| crystal | symmetry | system | method | remark | result | measured |
|---|---|---|---|---|---|---|
| orthorhombic LaNiGa2 | Cmmm, No. 65 | +0.75% biaxial strain in the (001) plane | DFT-LDA | - | maximum distance from Ni to its first-shell neighbors 2.493 Å; strain component in the direction normal to (001) -0.650 % | - |
| InGaO3 | P63/mmc | - | WC | - | average electron effective mass 0.17 m₀ | - |
| KNa2PS4 | I-42m | on the lattice of KAg2PS4 | DFT (PBE) | - | average nearest-neighbour interatomic distance 2.332 Å; average Na-site bond length (4 nearest neighbors) 2.622 Å | - |
| rhombohedral Ga3AlO6 | R3, No. 146 | - | SevenNet-l3i5 (machine-learned potential) | - | atomic volume 9.7 Å^3/atom | - |
| monoclinic MgZnW2O8 | P2, No. 3 | +1.2% uniaxial strain along [001] | DFT (PBEsol) | - | a 4.665 Å; b-axis lattice constant 5.678 Å; c 4.989 Å; D_calc 7.356 g cm⁻³; average nearest-neighbour interatomic distance 1.884 Å; min. Zn–1NN distance 2.029 Å | - |
| 4H-SiC | P6_3mc, No. 186 | started as P63mc (form 1) | DFT-LDA | doubtful: it includes the strain energy of another functional's geometry | total energy per atom referenced to the zinc-blende (B3) structure -1.17 meV atom⁻¹ | - |
| orthorhombic TiPtNi2Si8 | Cmmm, No. 65 | - | PET-OMat-S (machine-learned potential) | without LO-TO splitting | highest optical phonon frequency at Γ 365 cm⁻¹ | - |
| cubic KSrHfBiO6 | F-43m, No. 216 | - | DFT (PBE) | - | atomic volume 14.6 Å^3/atom | - |
| Pb2SiSe4 | P21/c | +1.5% biaxial strain in the (001) plane, other dimensions held | DFT (PBEsol) | - | calculated band-gap energy 1.58 eV | - |
| tetragonal AlAg | P4/mmm, No. 123 | - | PET-OMAD-S (machine-learned potential) | - | formation energy per atom -0.03 eV atom⁻¹ | - |
| body-centered cubic Ag | - | - | optB86b-vdW | - | atomic volume 17.2 Å^3/atom | Ag (Fm-3m): volume 17.05 Å³/atom (293 K, diffraction) |
| trigonal NbSbBr | P3m1, No. 156 | -1% biaxial strain in the (0001) plane | r2SCAN+rVV10 | - | calculated band-gap energy 0.00 eV | - |
| triclinic Ca4NiFe8O17 | P1, No. 1 | - | PBE+U | - | net magnetization 0.40 μ_B/atom | - |
| tetragonal ScAlN2 | P4/mmm, No. 123 | +1.6% biaxial strain in the (110) plane, other dimensions held | WC | - | hole effective mass m_h* harmonically averaged over directions 0.282 m₀ | - |
| Heusler Ni2FeSi | Fm-3m, No. 225 | - | MACE-MPA-0 (machine-learned potential) | - | formation energy per atom -0.24 eV atom⁻¹ | - |
| orthorhombic AgCd2CCl | Pmm2, No. 25 | Pmm2 order | optB88-vdW | doubtful: it includes the strain energy of another functional's geometry | energy difference ΔE with respect to the P4mm ordered configuration 2.408 meV atom⁻¹ | - |
| hexagonal Al2SeS | P-6m2, No. 187 | - | MACE-MPA-0+D3(BJ) (machine-learned potential) | - | atomic volume 22.8 Å^3/atom | - |
| orthorhombic Al2O3 | Pna2_1, No. 33 | +2% biaxial strain in the (001) plane | rigid-ion Morse (force field) | - | atomic volume 8.9 Å^3/atom | unstrained Al2O3 (Pna21): volume 8.97 Å³/atom (diffraction) |
| orthorhombic PdAuSn8 | C222, No. 21 | -0.75% biaxial strain in the (001) plane | rSCAN | - | calculated band-gap energy 0.00 eV | - |
| VO2 | Pmc21 | at 3 GPa | DFT (PBE) | not the ground state; doubtful: the cells may differ in a second way, such as a distortion that only some of them made, so their differences needn't come from the stated change | a 2.828 Å; b-axis lattice constant 4.822 Å; c 9.240 Å; D_calc 4.371 g cm⁻³; average nearest-neighbour interatomic distance 1.843 Å; min. O–1NN distance 1.819 Å | VO2 (P21/c) at ambient pressure: density 4.65 g/cm³ |
| ZrCr4N5 | I4/mmm | - | DFT (r2SCAN) | doubtful: it includes the strain energy of another functional's geometry | formation energy per atom -0.88 eV atom⁻¹ | - |
| trigonal VFeC | P3m1, No. 156 | +1.6% uniaxial strain along [0001] | DFT (PBEsol) | doubtful | uniaxial stress (tension positive) 4.719 GPa | - |
| Ga2AlN3 | Imm2 | -1% uniaxial strain along [010] | DFT (r2SCAN) | - | frequency of the lowest Γ-point optical mode (negative values denote imaginary frequencies) 178.8 cm⁻¹; mean clamped-ion dielectric constant 4.990; isotropically averaged refractive index n(λ → ∞) 2.234 | - |
| orthorhombic Pt2GeSi | Pmn2_1, No. 31 | -0.5% biaxial strain in the (010) plane | DFT (PBEsol) | - | a 3.609 Å; b-axis lattice constant 5.744 Å; c 5.969 Å; D_calc 13.18 g cm⁻³; average nearest-neighbour interatomic distance 2.461 Å; min. Pt–1NN distance 2.422 Å | - |
| trigonal WMoS3Se | P3m1, No. 156 | -1.5% biaxial strain in the (0001) plane | PET-OMAD-S+D3(BJ) (machine-learned potential) | - | E_strain 7.411 meV atom⁻¹; half-trace of the in-plane stress tensor (compression negative) -4.743 GPa | - |
| monoclinic SnGe2O6 | C2, No. 5 | - | HSE06@PBE | - | calculated band-gap energy 4.39 eV | - |
| Sr2TiZrO6 | P4/mmm | - | MACE-MPA-0 (machine-learned potential) | - | atomic volume 13.5 Å^3/atom | - |
| α-PtO2 | P6_3mc, No. 186 | -3% uniaxial strain along [1-100] | PBE+D3(BJ) | - | atomic volume 11.9 Å^3/atom | - |
| orthorhombic Mg3FeB8 | Cmmm, No. 65 | +1.5% biaxial strain in the (001) plane, other dimensions held | DFT (r2SCAN) | - | mean density of states in a window of roughly ±0.4 eV centred on E_F 0.270 states/eV per atom; spin polarization near the Fermi level -14.24 %; largest local spin magnetic moment μ_spin 3.029 Bohr magnetons | - |
| trigonal MgZnO2 | P3m1, No. 156 | - | rigid-ion Morse (force field) | - | shear modulus (VRH average) 34.33 GPa; Young's modulus (Voigt–Reuss–Hill average) 94.85 GPa; energy difference ΔE with respect to the Pmm2 phase -21.28 meV atom⁻¹ | - |
| rhombohedral TlGa3AlP5 | R3m, No. 160 | - | BLYP+D3(BJ) | - | calculated band-gap energy 0.40 eV | - |
| monoclinic HfZrO4 | Pc, No. 7 | +2.4% uniaxial strain along [010], other dimensions held | GW (G0W0@PBE) | - | calculated band-gap energy 5.61 eV | - |